antiperovskite Ca3SnO [Pm-3m, No. 221]
functional: r2SCAN meta-GGA
crystal density: 3.79 g/cm^3
energy relative to the most stable decomposition products: -60 meV/atom
cohesive energy per atom: 4.28 eV atom⁻¹

C49 HfSi2
functional: r2SCAN meta-GGA
net magnetization: 0.0 μB/atom

BaSr23Sn4O32 [Cmmm]
functional: r²SCANh
crystal density: 5.00 g/cm^3
energy relative to the most stable decomposition products: 41 meV/atom

monoclinic AgCO2 [P21/c, No. 14]
functional: r2SCAN meta-GGA
crystal density: 5.18 g/cm^3
energy relative to the most stable decomposition products: 184 meV/atom
cohesive energy per atom: 4.86 eV atom⁻¹

Tm2N [R-3m]
functional: r2SCAN meta-GGA
atomic volume: 19 Å³/atom

rhombohedral Fe6CoGe [R-3m, No. 166]
functional: r²SCAN+rVV10
max. atomic moment: 2.91 Bohr magnetons
net magnetization: 2.19 T
absolute value of the spin polarization at EF: 37 %
energy of the lowest non-ferromagnetic order relative to the ferromagnetic state: 47 meV per magnetic atom

orthorhombic Na4SiSe4 [Pnma, No. 62]
functional: r2SCAN meta-GGA
atomic volume: 26 Å³/atom
measured: volume 25.83 Å³/atom (294 K, diffraction)

monoclinic RaSr7Nb16O32 [Cm, No. 8]
functional: r²SCANh
net magnetization: 0.0 μB/atom

CaGeO3 perovskite [Pnma, No. 62]
functional: HSE06 hybrid DFT
computed Eg^dir: 3.93 eV

cubic ErPdSb [F-43m, No. 216], (110) facet
functional: r2SCAN meta-GGA
E_surf: 1.3 J/m2

hexagonal Sc10In3Sb3 [P-62m, No. 189]
functional: r2SCAN meta-GGA
remark: the magnetic order is undecided
max. atomic moment: 0.15 Bohr magnetons
net magnetization: 0.04 T
absolute value of the spin polarization at EF: 12 %

HgRu15C64O64 [C2/m]
functional: HSE06 hybrid DFT
computed electronic band gap: 2.9 eV